Computed values

| Crystal | Symmetry | Case | Theory | Result | measured |
|---|---|---|---|---|---|
| rhombohedral Ba8PtTe5 | R-3m | - | r2SCAN+rVV10 | shear modulus 10 GPa; Young's modulus 26 GPa | - |
| monoclinic Ca4SbBr5 | P2/m | - | r2SCAN+rVV10 | bulk modulus 19 GPa | - |
| cubic Ba2AlTaO6 | Fm-3m | temperature: 300 | DFT (r2SCAN) | lattice thermal conductivity in its best direction at 300 K by the Boltzmann equation in r2SCAN 8.93 W/(m K); mean lattice thermal conductivity with one isotope of each element at 300 K by the Boltzmann equation in r2SCAN 8.97 W/(m K); share of the heat-carrying phonons' scattering that is by four-phonon collisions at 300 K by the Boltzmann equation in r2SCAN 4.0 %; free path beyond which half of the heat is carried at 300 K by the Boltzmann equation in r2SCAN 55.4 nm; lattice thermal conductivity along a at 300 K by the Boltzmann equation in r2SCAN 8.93 W/(m K); lattice thermal conductivity along b at 300 K by the Boltzmann equation in r2SCAN 8.93 W/(m K) | - |
| NaPbMgInSe4 | Imma | (110) surface | DFT (r2SCAN) | ionization energy 4.98 eV | - |
| (102)-oriented tetragonal ThRuAsO surface | P4/nmm | - | DFT (r2SCAN) | surface energy 1.29 J/m² | - |
| zinc-blende ScP | - | - | r2SCANh | magnetic moment 0.00 μB per atom | - |
| (212)-oriented tetragonal PdAgAu2 surface | P4/mmm | - | DFT (r2SCAN) | surface energy 1.19 J/m² | - |
| BiMg2GaO6 | R3 | start: HSE06 | GW (G0W0@HSE06) | computed band gap 3.59 eV | - |
| hexagonal Ta4C3 | P63/mmc | spin-orbit: if heavy | the Boltzmann equation for a metal (r2SCAN, scaled by Ziman's formula, with PBEsol's spin-orbit correction) | phonon-limited resistivity at 77 K by Ziman's formula in r2SCAN, with any correction for spin-orbit coupling 3.90 μΩ cm | - |
| rhombohedral ordered GeTe0.5Se0.5 | R-3m | - | G0W0@r2SCAN, with spin-orbit coupling where it matters, averaged at 300 K, over all directions | mean electron mass by G0W0 0.16 mₑ | - |
| tetragonal GaTiTaO6 | P42nm | - | hybrid DFT (HSE06) | computed band gap 3.56 eV | - |
| monoclinic Cs3GaS3 | C2/m | - | DFT (r2SCAN) | magnetic moment 0.00 μB per atom | - |
| Sb2S5 | P21 | - | at 0 K, r2SCAN+rVV10 | largest clamped Pockels coefficient r 31.81 pm/V; largest clamped n³r 610.6 pm/V; clamped n³r over the permittivity along the field in the best direction 30.90 pm/V | - |
| CuPd4O5 | P42/m | temperature: 300 | Boltzmann equation in PET-MAD, on a structure that the potential relaxed and DFT didn't | share of the lattice thermal conductivity that is tunnelling between modes at 300 K by the Boltzmann equation in a learned potential 1.06 %; share of the heat-carrying phonons' scattering that is by four-phonon collisions at 300 K by the Boltzmann equation in a learned potential 7.4 %; free path beyond which half of the heat is carried at 300 K by the Boltzmann equation in a learned potential 114.9 nm; lattice thermal conductivity along a at 300 K by the Boltzmann equation in a learned potential 34.96 W/(m K); lattice thermal conductivity along b at 300 K by the Boltzmann equation in a learned potential 34.96 W/(m K); lattice thermal conductivity along c at 300 K by the Boltzmann equation in a learned potential 36.45 W/(m K) | - |
| cubic PaRhSn | F-43m | - | DFT (r2SCAN) | magnetic moment 0.00 μB per atom | - |
| (10-14)-oriented rhombohedral BiSn4PTe4 surface | R3m | - | DFT (r2SCAN) | surface energy 0.29 J/m² | - |
| tetragonal Sc5Bi4Te | I4/m | - | r2SCAN+rVV10 | shear modulus 39 GPa; Young's modulus 99 GPa | - |
| orthorhombic AlN | Pbam | - | DFT (r2SCAN) | volume 10.5 Å³ per atom | AlN (P63mc): volume 10.43 Å³/atom (diffraction) |
| wurtzite BeTe | - | temperature: 300 | Boltzmann equation in the hybrid HSE06 | mean lattice thermal conductivity at 300 K by the Boltzmann equation in HSE06 67.93 W/(m K); lattice thermal conductivity in its worst direction at 300 K by the Boltzmann equation in HSE06 65.16 W/(m K); ratio of the best direction's lattice thermal conductivity to the worst's at 300 K by the Boltzmann equation in HSE06 1.06; mean width of the phonons, as a share of their frequency, at 300 K by the Boltzmann equation in HSE06 0.19 %; share of the lattice thermal conductivity that is tunnelling between modes at 300 K by the Boltzmann equation in HSE06 0.03 % | - |
| monoclinic BaSr2UO6 | Pc | - | AMSET (on r2SCAN's bands) | mobility of electrons in the photodiode 0.2 cm²/(V s); mobility of holes in the photodiode 1.8 cm²/(V s) | - |
| (001)-oriented triclinic Na2Cd3GeTe3Se3 surface | P1 | - | DFT (r2SCAN) | surface energy 0.23 J/m² | - |
| cubic Y3ScO6 | Ia-3 | - | hybrid DFT (HSE06) | volume 14.1 Å³ per atom | - |
| monoclinic Pt2SnO6 | P2/m | - | hybrid DFT (HSE06) | volume 17.2 Å³ per atom | - |
| trigonal YCuTe2 | P3m1 | - | hybrid DFT (HSE06) | computed band gap 1.28 eV | YCuTe2 (low-temperature trigonal, P-3m1): band gap 0.6 eV (ceramic) |